Task: estimate the HSE06 result for CMo2Si (P63/mmc) (at the lattice parameters of Ti2CSi).
Answer: calculated band gap 0.00 eV

Q: What does HSE06 give for SbTlF6 (R-3)?
A: The calculated band gap is 5.89 eV.

Task: estimate the r²SCAN+rVV10 result for Ti3RePd2 (P4/mmm) (on the lattice of Ti3ReNi2).
Answer: calculated band gap 0.00 eV

Q: What does r²SCAN give for the cesium rubidium silver fluoride Cs2RbAgF4 (Immm)?
A: The calculated band gap is 2.72 eV.

Q: What does r²SCAN-L give for BaPd2Au4 (I4/mmm)?
A: The calculated band gap is 0.00 eV.

Task: estimate the HSE06+D3(BJ) result for At2La2SSe (Cm).
Answer: calculated band gap 2.99 eV

Q: What does HSE06 give for TiSi4C5 (P3m1)?
A: The calculated band gap is 1.68 eV.

Task: estimate the rev-vdW-DF2 result for Ta2W2S7Se (P3m1).
Answer: calculated band gap 0.00 eV

Q: What does HSE06 give for the hafnium zinc nitride Hf2ZnN (R-3m) (ε_biax = -1.2% in the (0001) plane)?
A: The calculated band gap is 0.00 eV.

Q: What does HSE12s give for the magnesium zinc sulfide MgZnS2 (I-42d)?
A: The calculated band gap is 4.06 eV.

Q: What does MS1 give for LaCoGa3 (I4mm)?
A: The calculated band gap is 0.00 eV.

Task: estimate the PBEsol result for zircon-type lanthanum vanadate.
Answer: calculated band gap 3.00 eV
In the lab, LaVO4 (P21/c) shows an optical gap of 3.4 eV (roughly, from a Tauc plot that assumes an indirect gap, at room temperature, by diffuse reflectance, on a polycrystal).

Q: What does HSE06 give for Zr6AgGa (Pm-3)?
A: The calculated band gap is 0.00 eV.

Q: What does HISS give for Sc3HfZr2Ir6 (C2/m)?
A: The calculated band gap is 0.00 eV.

Task: estimate the GW (G0W0@HSE06) result for tristrontium silicate (Sr3SiO5) (P-43m).
Answer: calculated band gap 5.32 eV

Task: estimate the HSE06 result for PtAg (P-3m1) (on the lattice of AuAg).
Answer: calculated band gap 0.00 eV